DFT results

SbTaCl8 (P2) was studied in r2SCAN+rVV10 (remark: doubtful), where its CBM effective mass equals 2.31 m0.
HFeO2 (No. 2) (at 2 GPa) was studied in r2SCANh, where its largest single-site spin moment (m_max) equals 4.127 Bohr magnetons. As measured, HFeO2 (Pnma) has an ordered moment of 3.64 μB (for Fe, at 65 K, by neutron diffraction, on a powder).
Al2GaIn3N6 (No. 8) (+1% biaxial strain in the (100) plane) was studied in MACE-MPA-0 (machine-learned potential), where its strain energy Es equals 1.962 meV per atom and its ⟨σ∥⟩ (tension positive) equals 2.333 GPa.
Within DFT-PBEsol, NaMgHBr2 (Pmmm) (at 1 GPa) is found to have a theoretical E_gap of 3.57 eV.
Within DFT-PBEsol, HfFe2BaO6 (No. 146) (remark: doubtful) is found to have a theoretical smallest direct gap of 0.893 eV.
Within vdW-DF2, CoZrH3 (Cmcm) (spins ferromagnetic) (remark: doubtful) is found to have a cell volume per atom of 8.5 Å³/atom.
Ta2LuLaO8 (No. 5) was studied in MACE-MPA-0 (machine-learned potential) (remark: without LO-TO splitting), where its maximum zone-center phonon frequency (no LO-TO splitting) equals 785 cm⁻¹.
AlN (F-43m) (-2% biaxial strain in the (111) plane) was studied in GLLB-SC, where its theoretical smallest direct gap equals 6.309 eV. Measurements on AlN (F-43m) find a smallest direct gap of 5.93 eV (film, spectroscopic ellipsometry).
Within SCAN, CdSe (No. 152) is found to have a theoretical E_gap of 0.42 eV. Measurements on CdSe (phase not stated) find a band gap of 1.74 eV (bulk material).
Na4GeCS6 (No. 8) was studied in DFT-PBE, where its mean distance between the Na site and its first-shell neighbors equals 2.854 Å.
VPt2Co2Ge (No. 187) was studied in DFT-PBEsol (remark: doubtful), where its cell volume per atom equals 13.4 Å³/atom.
β-NaHSO4 was studied in LAK (remark: doubtful: it includes the strain energy of another functional's geometry), where its E_f equals -1.69 eV/atom. Experimentally, NaHSO4 (triclinic, P-1) has a formation enthalpy of -1125 kJ/mol.
Within AM05, HfSiO4 (Cmmm) (+2.4% biaxial strain in the (001) plane) (remark: without LO-TO splitting) is found to have a maximum zone-center phonon frequency (no LO-TO splitting) of 802 cm⁻¹. Experiment gives unstrained HfSiO4 (I41/amd) a highest zone-centre phonon of 1022 cm⁻¹ (powder, Raman spectroscopy).
Within DFT-HSE06, NbBiRb2O6 (No. 225) is found to have a theoretical smallest direct gap of 1.471 eV.
Within rVV10, SbNiS3 (No. 12) (at 1.5 GPa) is found to have a cell volume per atom of 19.8 Å³/atom.
GeSi2C2Sn (No. 156) (+1.2% biaxial strain in the (0001) plane) was studied in PET-MAD-S 1.6 (machine-learned potential), where its cell volume per atom equals 15.7 Å³/atom.
PtKS6I (No. 162) was studied in PET-OMat-S (machine-learned potential), where its cell volume per atom equals 28.8 Å³/atom.
Within DFT-r2SCAN, Hf3CN2 (No. 164) (+2% uniaxial strain along [0001]) is found to have a D(E) averaged from about 0.2 eV below to about 0.2 eV above EF of 0.262 states/eV per atom.
Within vdW-DF-C09, Ag4CuAuIn2 (Pmm2) is found to have a cell volume per atom of 17.5 Å³/atom.
Within PET-OMAD-S (machine-learned potential), TiHfSi2 (No. 26) (+1% biaxial strain in the (001) plane) is found to have a strain energy Es of 2.502 meV per atom and a ⟨σ∥⟩ (tension positive) of 2.556 GPa.
Within GFN1-xTB (tight binding), In2PAs (Pm) is found to have a ΘD (elastic) of 213.4 K.
Au2La (No. 191) was studied in AM05, where its lowest optical-branch frequency at the BZ center (negative for an imaginary mode) equals 57.77 cm⁻¹.
SnLiSr (No. 194) (+1.5% biaxial strain in the (0001) plane, other dimensions held) was studied in MACE-MPA-0 (machine-learned potential), where its strain energy Es equals 3.024 meV per atom and its ⟨σ∥⟩ (tension positive) equals 1.086 GPa.
Pt2MoSi3 (No. 26) was studied in DFT-r2SCAN, where its theoretical E_gap equals 0.00 eV.